Calculated properties

r2SCAN run on NbSi4C5 (R3m) finished: calculated VBM–CBM gap = 0.00 eV
PBEsol run on zinc(II) selenide (ZnSe) (P4_2/mnm), (100) plane strained biaxially by +1.5%, remaining dimensions unchanged finished: calculated VBM–CBM gap = 1.22 eV [experiment: unstrained ZnSe (F-43m): band gap 2.67 eV (300 K, direct)]
PBEsol+DMFT run on TiBiO3 (R-3c) finished: calculated VBM–CBM gap = 0.00 eV
r2SCAN+rVV10 run on C10H9N3 (P-1), at 2 GPa finished: calculated VBM–CBM gap = 2.70 eV
r2SCAN-L run on TiSnS2Se2 (C2/m) finished: calculated VBM–CBM gap = 0.00 eV
HSE12s run on wurtz-stannite AgCd2GaS4, -3.6% uniaxial deformation along [001], cell otherwise fixed finished: calculated VBM–CBM gap = 2.52 eV [experiment: unstrained AgCd2GaS4 (Pmn21): band gap 2.15 eV (300 K)]
r2SCAN run on Fe5Co2Pd (I-4m2), +0.5% isotropic strain within the (001) plane finished: calculated VBM–CBM gap = 0.00 eV
HSE06+D3(BJ) run on C4H10N2O4 (P2_12_12_1) finished: calculated VBM–CBM gap = 6.62 eV [experiment: optical gap 5.1 eV (single crystal, UV-vis absorbance and diffuse reflectance edge)]
HSE06 run on Pd4Tl3 (R-3) finished: calculated VBM–CBM gap = 0.00 eV
SCAN run on Ca3HfGeO7 (I4mm) finished: calculated VBM–CBM gap = 3.50 eV
PBE0 run on Sn3SiS4Se4 (P2/m) finished: calculated VBM–CBM gap = 2.07 eV
LDA (VWN) run on CrC2 (P6/mmm) (remark: not the ground state) finished: calculated VBM–CBM gap = 0.00 eV
PBEsol+D3 run on gamma-germanium(IV) nitride (Fd-3m), -2.4% isotropic strain within the (110) plane finished: calculated VBM–CBM gap = 1.77 eV
TM run on La2GaAl2Sn (P-6m2) finished: calculated VBM–CBM gap = 0.00 eV
rev-vdW-DF2 run on Cs2NaNF6 (Fm-3m), at 9 GPa finished: calculated VBM–CBM gap = 2.84 eV
r2SCAN50 run on indium monosulfide (InS) (Pnnm), +1% [001] uniaxial strain finished: calculated VBM–CBM gap = 4.78 eV [experiment: unstrained InS (β, orthorhombic, Pnnm): band gap 2.07 eV (indirect)]
BEEF-vdW run on CuAsSe4 (C2/m), sheared by +1.8% between the [100] and [010] axes finished: calculated VBM–CBM gap = 0.00 eV
r2SCAN+D4 run on C10H2Cl2O2S2 (P2_1/c), under 6 GPa pressure finished: calculated VBM–CBM gap = 0.34 eV
SCAN run on Ba3SiN3 (R-3) finished: calculated VBM–CBM gap = 0.15 eV
HSE06+D3 run on In7GaTe3Se5 (P3m1) finished: calculated VBM–CBM gap = 0.73 eV
r2SCAN run on LiNaPb2Cl6 (R3), R3 order with 38% unlike pairs finished: calculated VBM–CBM gap = 3.82 eV
HSE06 run on CoTi2S4 (C2/m) finished: calculated VBM–CBM gap = 0.00 eV
GW (G0W0@HSE06) run on Li6PO5I (F-43m), +3% biaxial strain in the (001) plane, other dimensions held finished: calculated VBM–CBM gap = 7.99 eV
HSE06 run on Ba2Ge2AsP3 (C2), +1.6% uniaxial strain along [001] finished: calculated VBM–CBM gap = 1.03 eV
r2SCAN+rVV10 run on Pb5ZnSTe5 (P3m1), on the lattice of Hg5ZnSTe5 finished: calculated VBM–CBM gap = 0.00 eV
PBEsol run on NbWIr6 (P-6m2) finished: calculated VBM–CBM gap = 0.00 eV
HSE06 run on HgMg4S5 (I-4) finished: calculated VBM–CBM gap = 3.45 eV
vdW-DF-cx run on HfN (F-43m) finished: calculated VBM–CBM gap = 0.00 eV [experiment: HfN (Fm-3m): band gap 0 eV (a metal, no gap)]
TASK run on FrKNaSb (P-3m1) finished: calculated VBM–CBM gap = 1.95 eV
HSE06 run on tetragonal yttrium sulfide fluoride finished: calculated VBM–CBM gap = 2.24 eV
PBEsol run on Ba2MgBi2 (Cmc2_1), -2.4% [010] uniaxial strain finished: calculated VBM–CBM gap = 0.54 eV
LDA run on CaPt2Au4 (I4/mmm), +2.4% uniaxial deformation along [110], cell otherwise fixed finished: calculated VBM–CBM gap = 0.00 eV